Calculated properties

A two-dimensional crystal of InSbTe₃ was studied in GGA-PBE, where its mean nearest-neighbour (NN) spacing equals 2.994 Å, its thickness t measured between outermost atomic centres equals 7.303 Å, its length of lattice vector a equals 4.291 Å, its length of lattice vector b equals 7.422 Å and its mean In-site bond distance (CN = 6) equals 3.062 Å.

A two-dimensional crystal of molybdenum diselenide (MoSe₂) was studied in GGA-PBE, where its electron affinity χ equals 3.87 eV.

FePdNi (Imm2) (-3% uniaxial strain along [010]) was studied in GGA-PBEsol, where its first-shell Fe bond distance (max.) equals 2.870 Å and its average lateral strain equals 1.471 %.

Within TPSS, Co₃GeNi₅Si₃ (Pm, no. 6) is found to have a density of electronic states g(E) within roughly 0.4 eV on either side of the Fermi level of 0.621 states/eV per atom.

Within GGA-PBEsol, CdO₈Sc₄Zn (F4̄3m, no. 216) (using the CdZnIn₄O₈ cell parameters) is found to have a lowest zone-center optical phonon frequency (negative if imaginary) of 121.2 cm^-1, an average electronic part of the relative permittivity of 4.636, an orientationally averaged refractive index in the long-wavelength limit of 2.153 and a Δn (n_e − n_o) of 0.000.

Within DFT-LDA, lanthanum tritelluride (LaTe₃) (Cmcm, no. 63) is found to have a density of electronic states g(E) within roughly 0.2 eV on either side of the Fermi level of 0.252 states/eV per atom.

Within AM05, Cd₂ClP (R3̄m, no. 166) is found to have a density of electronic states g(E) within roughly 0.2 eV on either side of the Fermi level of 0.174 states/eV per atom and a Fermi velocity averaged over the Fermi surface of 5.379 10⁵ m/s.

Within GGA-PBEsol, Hf₂S₇SeSn₂ (Cm, no. 8) ((001)-plane biaxial strain: -1%) is found to have a first-shell Se bond distance (max.) of 2.703 Å and a (001) out-of-plane strain of 0.432 %.

Within GGA-PBEsol, AlBN2 (P3m1) (at 1.5 GPa) (remark: doubtful) is found to have a density of electronic states g(E) within roughly 0.4 eV on either side of the Fermi level of 0.248 states/eV per atom.

Within rev-vdW-DF2, CuO₄Sn₃ (Fmm2, no. 42) (remark: doubtful) is found to have a conduction-band effective mass of 0.83 m_e.

CuNiZr (P6̄2m, no. 189) was studied in GGA-PBE, where its mass per unit volume equals 7.812 g/cc, its mean nearest-neighbour (NN) spacing equals 2.549 Å, its length of lattice vector a equals 6.763 Å, its cell length c equals 3.437 Å and its mean Cu-site bond distance (CN = 12) equals 2.792 Å.

CsLiCdF4 (P4/mmm) (on the lattice of CsLiCoF4) was studied in GGA-PBE, where its orientationally averaged effective hole mass (harmonic average) equals 1.316 m_e.

Within GGA-PBE, Co₄Fe₅Pd (P4/mmm, no. 123) ((001)-plane biaxial strain: +1%) is found to have a total magnetic moment per atom of 2.13 μB per atom.

rock-salt zirconium nitride (P = 10 GPa) was studied in SCAN, where its calculated E_g equals 0.00 eV. In experiments on ZrN (Fm-3m) at ambient pressure, the band gap is 0 eV (a metal, no gap).

Within r2SCAN meta-GGA, CdMnO₂ (C2/m, no. 12) is found to have a total magnetic moment per atom of 0.00 μB per atom.

Within GGA-PBE, LiNi (Pm3̄m, no. 221) is found to have an average volume per atom of 11.2 Å3/atom.

wurtzite cadmium sulfide (ε_biax = -2.4% in the (0001) plane, all other strains zero) was studied in GGA-PBE, where its mean nearest-neighbour (NN) spacing equals 2.526 Å, its min. S–1NN distance equals 2.526 Å and its first-shell S bond distance (max.) equals 2.534 Å.

FeO₆PtSr₂ (P4/mmm, no. 123) was studied in PW91, where its density of electronic states g(E) within roughly 0.2 eV on either side of the Fermi level equals 0.450 states/eV per atom, its spin polarisation in the vicinity of the Fermi level equals -36.68 % and its largest atomic spin magnetic moment equals 3.336 μ_B.

B₂NP (P6̄m2, no. 187) (P = 4.5 GPa) was studied in PBE+D3, where its average volume per atom equals 11.2 Å3/atom.

potassium bismuth sulfide (KBiS₂) (R3̄m, no. 166) was studied in revPBE, where its average volume per atom equals 29.1 Å3/atom. When it is measured, the volume is 27.18 Å³/atom (293 K, diffraction).

AsClFe (Pmn2₁, no. 31) (P = 7.5 GPa) was studied in r2SCAN meta-GGA, where its calculated smallest valence-to-conduction band gap at the same k-point equals 0.951 eV.

Mo₃NbW (Fmm2, no. 42) ((001)-plane biaxial strain: +1%) was studied in MACE-MPA-0 (machine-learned potential), where its ΔE vs. the undeformed cell equals 4.218 meV per atom and its mean in-plane stress σ_∥ (positive = tensile) equals 4.087 GPa.

Within AM05, Al₄As₃P (Cm, no. 8) is found to have an orientationally averaged effective hole mass (harmonic average) of 0.248 m_e.

Within GGA-PBEsol, alpha-molybdenum disilicide is found to have a speed of sound (shear waves, polycrystal) of 5.471 km s⁻¹ and a θ_D^el of 756.5 K. When MoSi2 (I4/mmm) is measured, the Debye temperature is 759 K (single crystal, from elastic constants, from pulse-echo elastic constants at room temperature).